Computed values

GGA-PBEsol gives A15 V₃Au (under biaxial strain of +0.8% in the (110) plane) (remark: without LO-TO splitting) a top zone-centre optical mode of 238 cm⁻¹. GGA-PBEsol gives NaInSe₂ in C2 (with the lattice vectors of NaInS₂) (remark: without LO-TO splitting) a top zone-centre optical mode of 256 cm⁻¹. PBEsol+U predicts that LuTeCl in P4/nmm (remark: without LO-TO splitting) has a top zone-centre optical mode of 284 cm⁻¹. optPBE-vdW gives Ge₃C in P4̄m2 (remark: without LO-TO splitting) a top zone-centre optical mode of 526 cm⁻¹. MACE-MPA-0 (machine-learned potential) gives NaMgIrH₆ in F4̄3m (remark: without LO-TO splitting) a top zone-centre optical mode of 2082 cm⁻¹. HSE06 hybrid DFT predicts that Au3SbSe4 in P-43m (remark: without LO-TO splitting) has a top zone-centre optical mode of 149 cm⁻¹. r2SCAN meta-GGA gives Li₇TaO₆ in R3 (under biaxial strain of +2.4% in the (0001) plane) (remark: without LO-TO splitting) a top zone-centre optical mode of 739 cm⁻¹. GGA-PBEsol gives 2H-SiGe (remark: without LO-TO splitting) a top zone-centre optical mode of 404 cm⁻¹. As measured, Si0.5Ge0.5 (diamond-type random alloy, Fd-3m) has a highest zone-centre phonon of 490 cm⁻¹ (film, 300 K, Raman scattering). GGA-PBEsol gives TiTa₂Ru in I4/mmm (remark: without LO-TO splitting) a top zone-centre optical mode of 273 cm⁻¹. r2SCAN meta-GGA predicts that tetragonal barium peroxide in I4/mmm (+3.6% [001]/[110] shear strain) (remark: without LO-TO splitting) has a top zone-centre optical mode of 909 cm⁻¹. In the lab, unstrained BaO2 (I4/mmm) shows a highest zone-centre phonon of 843 cm⁻¹ (powder, Raman). GGA-PBEsol gives NaLaBi₂O₆ in R3 (remark: without LO-TO splitting) a top zone-centre optical mode of 500 cm⁻¹. r2SCAN meta-GGA predicts that InSe in Pnnm (remark: without LO-TO splitting) has a top zone-centre optical mode of 235 cm⁻¹. Measurements on InSe (γ (3R), R3m) find a highest zone-centre phonon of 225 cm⁻¹ (single crystal, A1 nonpolar mode, Raman scattering). GGA-PBEsol predicts that Zr₃InC in Pm3̄m (remark: without LO-TO splitting) has a top zone-centre optical mode of 580 cm⁻¹. rVV10 predicts that sulfur dioxide in P4₂/mbc (remark: without LO-TO splitting) has a top zone-centre optical mode of 1178 cm⁻¹. Measurements on SO2 (Aea2) find a highest zone-centre phonon of 1322 cm⁻¹ (infrared absorption). optB88-vdW predicts that NiSn in P63/mmc (on the lattice of IrSn) (remark: without LO-TO splitting) has a top zone-centre optical mode of 154 cm⁻¹. r2SCAN meta-GGA predicts that Ta₂Ti₂GeSi in P4mm (+2.25% [110]/[001] shear strain) (remark: without LO-TO splitting) has a top zone-centre optical mode of 420 cm⁻¹.